Calculated properties

Within r2SCAN, from the Fermi surface, TiCo$_{2}$Rh in P4/mmm is found to have a mean plasma frequency of 4.25 eV. TiCuSi in Pnma was studied in r2SCAN+rVV10, where its ρ$_{calc}$ equals 5.72 g/cc, its energy relative to competing phases equals -40 meV per atom, its cohesive energy per atom equals 5.21 eV per atom and its density of states at the Fermi level equals 0.55 per eV per atom. Within phonons at Γ and the response to a field (r2SCAN), CuAlSeS in I2$_{1}$2$_{1}$2$_{1}$ (temperature: 300, bands: hse06, carriers: holes, doping: 19) is found to have a static dielectric constant ε$_{s}$ (AMSET input) of 8.4 and an effective polar optical phonon energy ħω_po of 45 meV. Within r²SCAN, BaPbMo$_{2}$O$_{8}$ in I$\bar{4}$ is found to have a volume per atom of 16 Å^3/atom. Within DD-r2SCANH with spin-orbit coupling, Ba$_{2}$ZnO$_{2}$Br$_{2}$ in C2/m is found to have a DD-r²SCANH direct–fundamental gap difference E$_{g}$,dir − E$_{g}$ of 0.00 eV. rock-salt CsF in Fm-3m was studied in r2SCAN+rVV10, where its wavenumber of the softest optical phonon equals 136 cm⁻¹ and its width of the range with a negative dielectric constant within the 30–330 cm⁻¹ window equals 111 cm⁻¹. Within r2SCAN, averaged at 300 K, NaReO4 in I41/a is found to have an average hole effective mass of 4.48 m_e. Y$_{2}$(SO$_{4}$)$_{3}$ in C222 was studied in r2SCAN, of the electrons alone, at long wavelengths, where its refractive index n equals 1.595 and its optical anisotropy Δn equals 0.102. Within HSE06+D3, BaSbI in P21/m is found to have a calculated bandgap of 0.0 eV. BaSn$_{2}$Ge in Cmcm was studied in r²SCAN, where its formation energy per atom equals -0.4 eV per atom. SrSeO3 in Pnma was studied in the Bethe-Salpeter equation (on r2SCAN's bands), where its total oscillator strength per unit volume of the lowest-energy bright exciton equals 0.92 per nm³, its ΔE$_{ST}$ equals 781.5 meV, its oscillator strength f of the lowest-energy bright exciton, maximized over light polarization equals 2.8 per nm³, its BSE binding energy of the lowest singlet exciton equals 1.246 eV, its splitting between the lowest singlet and the lowest bright exciton equals 0.000 meV and its energy difference ΔE between the first non-dark singlet state and the lowest singlet state equals 0.000 meV. Experimentally, GeAsSe (orthorhombic) has a density of 5.03 g/cm³ (calculated from X-ray cell). Within r2SCAN+D4, GeAsSe in C2/m is found to have a ρ$_{calc}$ of 4.41 g/cc. MgSn$_{2}$Br$_{4}$Cl$_{2}$ in C2/m was studied in r2SCAN+rVV10, where its ρ$_{calc}$ equals 3.97 g/cc, its energy relative to competing phases equals 87 meV per atom and its cohesive energy per atom equals 3.13 eV per atom. ThPo in Pm$\bar{3}$m was studied in r²SCAN, where its net magnetization equals 0.0 μB/atom. AlSnTe in R$\bar{3}$m (temperature: 600) was studied in a constant relaxation time in r2SCAN with spin-orbit coupling, where its S (undoped, T = 600 K) equals -63 uV/K. InGe2Se2Br3 in R3m was studied in r2SCAN+rVV10, where its ρ$_{calc}$ equals 5.04 g/cc, its energy relative to competing phases equals 92 meV per atom and its cohesive energy per atom equals 3.11 eV per atom. Within r²SCAN, BaPH in R3m is found to have a formation energy per atom of -0.9 eV per atom. As measured, MoGe2 (I4/mmm) has a density of 8.91 g/cm³ (β, MoSi2 type, X-ray). C11b MoGe$_{2}$ was studied in GGA-PBEsol, where its ρ$_{calc}$ equals 9.00 g/cc and its density of states at the Fermi level equals 0.21 per eV per atom. Within HSE06, on the structure from r2SCAN, libethenite-type Zn$_{2}$(PO$_{4}$)(OH) is found to have an electronic contribution to the relative permittivity at the HSE06 level of 2.73. In experiments on Rb2MnF6 (Fm-3m), the volume is 16.64 Å³/atom (diffraction). cubic Rb$_{2}$MnF$_{6}$ was studied in r²SCAN, where its volume per atom equals 17 Å^3/atom. NaMg$_{2}$Pd$_{2}$Pt in P4/mmm (compare: mixture) was studied in LDA, where its volume in the local-density approximation equals 15.63 Å^3/atom and its E$_{f}$ (LDA) equals -0.542 eV per atom. Within r²SCAN, LiNbMoO$_{6}$ in Pc is found to have a calculated bandgap of 2.5 eV. Within r²SCAN, ZnGaON in P3m1 is found to have a max. longitudinal piezoelectric e coefficient of 1.08 C/m2, a maximum longitudinal piezoelectric strain coefficient d of 5.4 pC/N, a maximum longitudinal piezoelectric voltage coefficient of 56.0 mV m/N, a highest shear piezoelectric constant d of any crystal cut of 9.3 pC/N, a piezoelectric d coefficient for hydrostatic loading of 0.2 pC/N and a maximum thickness-extensional electromechanical coupling coefficient k_t² of 4.2 %. Within r²SCAN, Hf$_{2}$AuC in P6$_{3}$/mmc is found to have a formation energy per atom of -0.8 eV per atom. Within r2SCAN+D4, GePSeS$_{2}$ in P2$_{1}$/c (remark: without LO-TO splitting) is found to have a highest Γ-point phonon frequency of 582 cm⁻¹. HoMnO$_{3}$ in Pnma was studied in r²SCAN (remark: 4f moments left out), where its net magnetization equals 0.0 μB/atom. Within HSE06, WPtIn4 in F222 is found to have a calculated E$_{g}$^dir of 1.10 eV. ZrCl4 in P2/c was studied in r2SCAN+D4 (remark: without LO-TO splitting), where its highest Γ-point phonon frequency equals 406 cm⁻¹. Within r2SCAN+rVV10, for the best-conducting or the mean polarisation, CsCuICl$_{2}$ in I4/mcm is found to have an energy of the lowest-lying plasmon mode for the most conducting or the mean polarization of 2.05 eV. LiRuGa2 in P4/mmm was studied in GGA-PBEsol, where its ρ$_{calc}$ equals 7.62 g/cc and its density of states at the Fermi level equals 0.21 per eV per atom. Within r²SCAN, HfTcH in P4/mmm is found to have a net magnetization of 0.0 μB/atom. Within r²SCAN, Cu$_{2}$In$_{3}$ in P$\bar{3}$m1 is found to have a volume per atom of 19 Å^3/atom.